Simulation summary

According to r2SCAN, orthorhombic PaSr2O4 (No. 55) has a theoretical Eg of 0.20 eV. At the r2SCAN level, CrSi2-type Sn2Hf shows an elastic shear modulus of 63 GPa and an E-modulus of 157 GPa. According to r2SCAN+rVV10, monoclinic Ta2Te3 (No. 12) has an interlayer sliding barrier of 2.24 meV Å⁻² and a sliding energy barrier (higher value if there are two interlayer gaps) of 2.24 meV Å⁻². According to r2SCAN, the (001) surface of tetragonal ZrOTe (No. 129) has a surface formation energy of 0.05 J/m². According to r2SCAN, orthorhombic Ta3LaSr2O11 (No. 71) has a ΔEf of -3.38 eV per atom. According to PBEsol, monoclinic Rh3SrP2 (No. 12) has a K0 of 164 GPa. According to r2SCAN+rVV10, Ag2BeGeS4 (I-4) has a K0 of 74 GPa. According to r2SCAN+rVV10, orthorhombic InLa3Te6 (No. 58) has a theoretical Eg of 0.61 eV. At the revTPSS level, orthorhombic Pd3Te2 (No. 63) shows an average volume per atom of 19.1 Å^3/atom. According to r2SCAN, hexagonal In3Nd5Ca (No. 189) (remark: 4f moments left out) has a maximum local magnetic moment of 0.32 μB, a μ0M of 0.08 T, an abs(P(EF)) of 31 % and an energy by which FM order is favored over the best competing order of 5 meV per magnetic atom. According to r2SCAN, a neutral selenium vacancy in tetragonal AlMg2CuSe4 (No. 82) (Se-rich) has an E_f of 3.91 eV. At the PBEsol level, the (100) surface of rock-salt LaS (Fm-3m) shows an E_vac − EF of 2.29 eV. Measurements on LaS (phase not stated) find a work function of 3.73 eV (1500 K, thermionic emission). At the GW (G₀W₀@r2SCAN) level, γ′-GaSe (R-3m) (start: r²SCAN) shows a theoretical Eg of 2.09 eV. Experimentally, GaSe (phase not stated) has a band gap of 2.13 eV (0 K). At the r2SCAN level, the (11-1) surface of arsenopyrite-type RhSb2 shows a surface formation energy of 1.16 J/m². According to BEEF-vdW, on RPBE's structures, the (130) surface of orthorhombic Ti4ScN6 (No. 63) has a ΔE_ads of O* (DFT, BEEF-vdW) of -0.15 eV. At the r2SCAN level, YRu3Si2 (P6/mmm) shows an elastic shear modulus of 91 GPa and an E-modulus of 236 GPa. According to r2SCAN+rVV10, rhombohedral GaBa (No. 166) has an elastic shear modulus of 10 GPa and an E-modulus of 25 GPa. According to r2SCAN, BiAuO2 (Cmcm) has a ΔEf of -0.75 eV per atom. According to the study of a defect in HSE06 (with r2SCAN+rVV10's lattice and size correction), a tungsten substitutional on silicon in tetragonal SnCd2SiAs4 (No. 82) has a donor level below the CBM (HSE06) of 0.35 eV and a HSE06 trap depth of the deepest defect level, relative to the nearest band edge of 0.35 eV. According to r2SCAN+U, the (111) surface of In3VO6 (Ia-3) (on: cation) (remark: with the NH3 split) has an E_ads(NH3) on a metal or metalloid ion of -1.65 eV and a cation-site adsorption energy of H2O relative to that of NH3 of 0.65 eV. At the LDA level, Zr3ZnO (Cmcm) shows a net magnetization of 0.00 μ_B/atom. According to r2SCAN, K4Zr5O12 (P-3m1) has an average volume per atom of 14.7 Å^3/atom. When it is measured, the volume is 14.58 Å³/atom (diffraction). According to r2SCAN, cubic SnIr7 (No. 225) has an elastic shear modulus of 184 GPa and an E-modulus of 466 GPa. At the the study of adsorption in HSE06 (starting from r2SCAN's structures) level, the (010) surface of monoclinic Mn2As3O6Cl (No. 13) shows a ΔE_ads(CO) at the HSE06 level of 0.00 eV.